DFT results

| formula | symmetry | case | measured | method | remark | result |
|---|---|---|---|---|---|---|
| ZrS2Br2 | P-1 | - | - | r²SCAN+D3(BJ)-ATM | - | calculated lowest direct band-gap energy E_dir 1.712 eV |
| V3Mo | Cmcm | - | - | PBEsol | - | Debye temperature derived from elastic moduli 349.7 K |
| Bi2CuO4 (copper bismuth oxide) | I4/mmm | - | Bi2CuO4 (P4/ncc): volume = 14.96 Å³/atom (75 K, diffraction) | PBEsol | - | cell volume per atom 13.5 A^3/atom |
| (010)-oriented MnAlB surface | C2/m | 8.7 Å thick film | - | r2SCAN | - | density of electronic states g(E) within roughly 0.2 eV on either side of the Fermi level 0.307 states/eV per atom; spin polarisation near the Fermi level -32.82 %; maximum local spin moment 2.863 μB |
| BSe (boron monoselenide) | - | gallium substitutional on boron (Ga_B) in a sheet, 1/32 substitution | - | r²SCAN+D3(BJ)-ATM | doubtful: it includes the strain energy of another functional's geometry | energy of substitution 0.25 eV |
| ZnSnSb2 (zinc tin antimonide) | I-42d | - | band gap = 0.4 eV | PBEsol+D3 | - | calculated energy gap 0.00 eV |
| GaSF | Pnnm | - | - | evGW0@r²SCAN | - | calculated largest gap near EF 5.554 eV; calculated HOMO-LUMO gap 5.554 eV |
| (100)-oriented AgCu3 surface | P4/nmm | 6.8 Å thick film | - | r2SCAN | - | surface energy 1.48 J/m^2 |
| TiIr2Ga | P4/mmm | tin substitutional on gallium (Sn_Ga), 1/8 substitution | - | HSE03 | - | density of electronic states g(E) within roughly 0.4 eV on either side of the Fermi level 0.358 states/eV per atom |
| ZnTe (zinc telluride) | P6422 | (11-20)-oriented surface, 11.4 Å thick film | ZnTe (phase not stated): ionisation energy = 5.76 eV (photothreshold) | PBEsol | - | IP 4.74 eV |
| Li4Sr3Ge2N6 | C2/m | - | a = 6.14, b = 10.021, c = 6.313 Å (single crystal, on the paper's own axes) | r2SCAN | - | unit cell dimension a 6.142 Å; b 9.993 Å; cell parameter along the c axis 6.307 Å |
| B2 iron monosilicide | - | zinc substitutional on silicon (Zn_Si), 1/16 substitution | - | r2SCAN | - | density of electronic states g(E) within roughly 0.4 eV on either side of the Fermi level 0.169 states/eV per atom |